Computed values

r2SCAN+D3 run on Ba3N in P63/mcm, No. 193 finished: formation energy = -0.5 eV per atom
r2SCANh run on CsTaB2O6 in Cm, No. 8 finished: formation energy = -2.8 eV per atom
PBE run on Ag3TeBr in Cc finished: formation energy = -0.1 eV per atom
r2SCAN+D4 run on CuMo3Te3I in P-1 finished: formation energy = -0.2 eV per atom
r2SCAN+rVV10 run on HfSb2O6 in P3, No. 143 finished: formation energy = -2.2 eV per atom
r2SCAN run on Sr2H2(BH4)I in Pmm2, No. 25 finished: formation energy = -0.7 eV per atom
r2SCAN+D4 run on Hg(SeCN)2 in P21/c, No. 14 finished: formation energy = 0.4 eV per atom
r2SCAN run on Rh2PbBi in P-6m2 finished: formation energy = -0.2 eV per atom
r2SCAN run on Ru2TaIn in Fm-3m, No. 225 finished: formation energy = -0.4 eV per atom
HSE06 run on Li5Cd2O4 in P2/c, No. 13 finished: formation energy = -1.5 eV per atom
LDA run on LaIr2Sn2 in I4/mmm, No. 139 finished: formation energy = -0.5 eV per atom
PBEsol run on NiAs-type CuSn finished: formation energy = -0.1 eV per atom
r2SCAN+rVV10 run on CsLuCdTe3 in Cmcm, No. 63 finished: formation energy = -1.2 eV per atom
r2SCAN run on Rb2ZrO3 in Cmc21, No. 36 finished: formation energy = -2.6 eV per atom
rev-vdW-DF2 run on Pb2MoO5 in C2/m finished: formation energy = -1.8 eV per atom; vs experiment: formation enthalpy -1274 kJ/mol (298.15 K, solution calorimetry)
r2SCAN run on Tc2BH in P-3m1, No. 164 finished: formation energy = 0.0 eV per atom
r2SCAN run on BaAg2Te2 in C2/m, No. 12 finished: formation energy = -0.9 eV per atom
optB86b-vdW run on NH3F in R-3m finished: formation energy = -0.9 eV per atom
r2SCAN+rVV10 run on MgGaSbTe in R3m, No. 160 finished: formation energy = -0.5 eV per atom
r2SCAN run on RbB2F7 in P1, No. 1 finished: formation energy = -3.1 eV per atom
rev-vdW-DF2 run on Hg2BeI2Br4 in C222, No. 21 finished: formation energy = -0.5 eV per atom
r2SCAN run on Li2CaPb in Fm-3m finished: formation energy = -0.5 eV per atom
PBEsol run on NaAlWO5 in Cc, No. 9 finished: formation energy = -2.4 eV per atom
r2SCAN run on YBe4Al4P8 in P-3m1, No. 164 finished: formation energy = -0.6 eV per atom